Computed values

B3 ZnO / DFT (PBE) (remark: doubtful) / low-frequency dielectric constant: 12 [lab value: ZnO (wurtzite, P63mc): static permittivity 8.5 (averaged)]
Hf3ZrO8 (P-4m2) / DFT (PBEsol) (remark: doubtful) / low-frequency dielectric constant: 60
Ga2Al2GeO8 (C2/m), on the lattice of Ga2Al2SiO8 / r2SCAN meta-GGA / low-frequency dielectric constant: 9
ScAl3N4 (P-43m) / DFT (PBEsol) / low-frequency dielectric constant: 10 [lab value: Sc0.25Al0.75N (alloy, wurtzite, P63mc): static permittivity 22 (film, along c, 300 K, capacitance-voltage)]
Al2PAs (P3m1) / DFT-LDA / low-frequency dielectric constant: 11
AlNbO4 (Pbcn) / r2SCAN+D3(BJ)-ATM / low-frequency dielectric constant: 71 [lab value: AlNbO4 (C2/m): static permittivity 12 (ceramic, microwave frequency)]
alpha-quartz SiO2 (P3_221), biaxially strained by +1% in the (0001) plane / r2SCAN+D3(BJ)-ATM / low-frequency dielectric constant: 4 [lab value: unstrained SiO2 (hexagonal, P3121): static permittivity 4.5 (at 1 MHz)]
defect chalcopyrite ZnGa2Se4 (I-4), +2% biaxial strain in the (001) plane / DFT (PBEsol) / low-frequency dielectric constant: 11
Ga2AlPAs2 (I-4m2), biaxially strained by +3% in the (001) plane / DFT (PBE) (remark: doubtful) / low-frequency dielectric constant: 15
Sn3SiO8 (R-3), +2.4% biaxial strain in the (0001) plane, other dimensions held / DFT (PBEsol) (remark: doubtful) / low-frequency dielectric constant: 28
MgCd2ZnSe4 (Amm2), -3.6% [100] uniaxial strain, lateral dimensions fixed / DFT (PBEsol) (remark: doubtful) / low-frequency dielectric constant: 10
hexagonal CdTe, biaxially strained by -1% in the (0001) plane / DFT (PBE) (remark: doubtful) / low-frequency dielectric constant: 12 [lab value: unstrained CdTe (zincblende, F-43m): static permittivity 10.4 (300 K)]
BaCdPF (P4/nmm), +1.5% biaxial strain in the (001) plane / DFT-LDA (remark: doubtful) / low-frequency dielectric constant: 18
Na3LiS4 (P-6m2) / DFT (PBEsol) (remark: doubtful) / low-frequency dielectric constant: 9
Ba2ZrSnO6 (Fm-3m) / r2SCAN meta-GGA / low-frequency dielectric constant: 24
Ba2AlTaO6 (P4/mmm), -2% biaxial strain in the (001) plane / DFT (PBEsol) / low-frequency dielectric constant: 44